Calculated properties

Compound & Space group & Functional & Remark & Volume [Å^3/atom] & expt. \\
\hline
rutile MoO$_{2}$ & - & DFT (LDA) & - & 10 & volume = 11.02 Å³/atom (diffraction) \\
MnHgTe2 & R3m & PET-OMat-S (machine-learned potential) & not the ground state & 34 & - \\
Y$_{6}$GaB$_{2}$Pb & P4/mmm & DFT (LDA) & - & 23 & - \\
InGaSe2 & R3m & PBE+D3(BJ) & - & 27 & - \\
Zn$_{5}$HgS$_{4}$Se$_{2}$ & Cm & PET-OMAD-S (machine-learned potential) & - & 21 & - \\
TiN & - & DFT-PBE & - & 10 & volume = 9.51 Å³/atom (diffraction) \\
Ag3InS2 & Ibam & DFT-PBEsol & - & 24 & - \\
Ge$_{9}$SnSi$_{2}$ & Cm & PET-OMAD-S (machine-learned potential) & - & 23 & - \\
BaAl$_{2}$B$_{2}$O$_{7}$ & R32 & DFT-PBE & - & 15 & - \\
V$_{2}$CSi & R-3m & PET-OMAD-S (machine-learned potential) & - & 11 & - \\
Ti$_{8}$V$_{2}$C$_{3}$N$_{3}$ & P3m1 & DFT-PBE & - & 12 & - \\
ScNbSi$_{2}$ & Pmc2$_{1}$ & PET-OMAD-S (machine-learned potential) & - & 16 & - \\